| crystal | symmetry | case | experiment | functional | remark | result |
|---|---|---|---|---|---|---|
| InGaAlSb₃ (indium gallium aluminum antimonide) | Imm2, #44 | (100) biaxial strain, ε = -1% | - | B3LYP | - | computed direct gap E_g,dir 1.228 eV |
| SiWO₅ | I4mm, #107 | - | - | PBE | doubtful | harmonic average of the effective mass of holes over crystal directions 1.356 m₀ |
| CuAu-ordered Ga2AsP | P-4m2 | -1.5% biaxial strain in the (001) plane | - | GFN1-xTB (tight binding) | - | energy difference ΔE with respect to the unstrained lattice 3.403 meV/atom; ⟨σ_∥⟩ (tension positive) -1.576 GPa |
| PbGe₂SiS₅ | Cm, #8 | lattice parameters set to PbGe₂SiSe₅ values | - | PBE | - | harmonic average of the effective mass of holes over crystal directions 0.633 m₀ |
| Tm-La-Co-Cu compound Tm₁₂La₃Co₂Cu | P6̄2m, #189 | - | - | PBE | - | ΔE_f 0.0 eV/atom |
| manganese metal | Im3̄m, #229 | - | Mn (I-43m): volume 12.21 Å³/atom (298 K, diffraction) | PBEsol | - | volume per atom 10 Å3/atom |
| TiPtSiGe | Pmc2₁, #26 | +4.5% biaxial strain parallel to (001), zero out-of-plane strain | - | PBEsol | doubtful: it relaxed to a cell whose proportions differ from the given one's by over 8% | average DOS within approximately ±0.2 eV of the Fermi level 0.713 states/eV per atom; energy difference ΔE with respect to the unstrained lattice 55.99 meV/atom; ⟨σ_∥⟩ (tension positive) 11.46 GPa |
| MgZn3O4 | P3m1 | -2.4% biaxial strain in the (11-20) plane | - | PBEsol | - | harmonic average of the effective mass of holes over crystal directions 0.733 m₀; energy difference ΔE with respect to the unstrained lattice 7.423 meV/atom; ⟨σ_∥⟩ (tension positive) -3.829 GPa |
| In₂GaAlO₆ (indium gallium aluminum oxide) | R3, #146 | - | - | MACE-MPA-0 (machine-learned potential) | - | elastic tensor component C44 75.43 GPa |
| Pb2TiTaO6 | P4/mmm | at 12 GPa | - | PBE | - | computed energy gap 0.0 eV |
| sodium hydride | Fm3̄m, #225 | (001) biaxial strain, ε = -2.25% | unstrained NaH (B1, Fm-3m): refractive index 1.47 (at 589 nm) | PBE+D4 | - | softest optical mode frequency at q = 0 (negative if unstable) 475.8 cm^-1; mean high-frequency relative permittivity 3.122; n_avg (long-wavelength limit, mean over directions) 1.767; Δn (n_e − n_o) 0.020 |
| PtNi₃GeSi₃ | Pm, #6 | +3% axial strain along [100] at fixed cross-section | - | PBEsol | - | average DOS within approximately ±0.2 eV of the Fermi level 0.314 states/eV per atom; energy difference ΔE with respect to the unstrained lattice 8.994 meV/atom; uniaxial stress σ (positive in tension) 7.093 GPa |
| CaZrPd4Bi2 | R-3m | at 4 GPa | - | PET-OMat-S (machine-learned potential) | - | volume per atom 20 Å3/atom |
| Sn₂GeSi | P4̄m2, #115 | - | - | PBEsol | without LO-TO splitting | highest phonon wavenumber at q = 0 (without LO–TO splitting) 322 cm^-1 |
| Hf₃ZrS₈ (hafnium zirconium sulfide) | C2/m, #12 | +3% biaxial strain parallel to (100), zero out-of-plane strain | - | PBE+D3(BJ) | doubtful | energy difference ΔE with respect to the unstrained lattice 19.19 meV/atom |
| Zn₂NCl | P3m1, #156 | (0001) biaxial strain, ε = +1% | unstrained Zn2NCl (Pna21): band gap 3.21 eV | HSE06 | - | computed energy gap 1.1 eV |
| Tb-Ag-Ga compound TbAg₂Ga | Fm3̄m, #225 | uniaxial [001] strain of -2.4% | - | PET-OMat-S (machine-learned potential) | - | energy difference ΔE with respect to the unstrained lattice 0.560 meV/atom; uniaxial stress σ (positive in tension) -0.398 GPa |
| Pt-Zn-Al compound PtZnAl | F4̄3m, #216 | - | - | MACE-MPA-0 (machine-learned potential) | - | ΔE_f -0.6 eV/atom |
| InAl2P3 | Cmc21 | -0.75% biaxial strain in the (001) plane | - | PBE | - | harmonic average of the effective mass of holes over crystal directions 0.361 m₀; energy difference ΔE with respect to the unstrained lattice 1.324 meV/atom; ⟨σ_∥⟩ (tension positive) -1.263 GPa |
| ZnTiCo₆C₂ (zinc titanium cobalt carbide) | P4/mmm, #123 | - | - | PBEsol | - | elastic tensor component C44 93.29 GPa |
| Hf₄CN₂ | Cmme, #67 | at a pressure of 10 GPa | - | PW91 | - | volume per atom 13 Å3/atom |
| CdHgTe2 | Cm | Cm order with 39% unlike pairs | - | Stillinger-Weber (force field) | - | volume per atom 34 Å3/atom |
| Au₂GaAlS₄ (gold gallium aluminum sulfide) | I4̄, #82 | at a pressure of 3 GPa | - | PBE | - | volume per atom 21 Å3/atom |
| GeSi₂N₄ | Pm, #6 | at a pressure of 4.5 GPa | - | GFN1-xTB (tight binding) | - | harmonic average of the effective mass of holes over crystal directions 2.006 m₀ |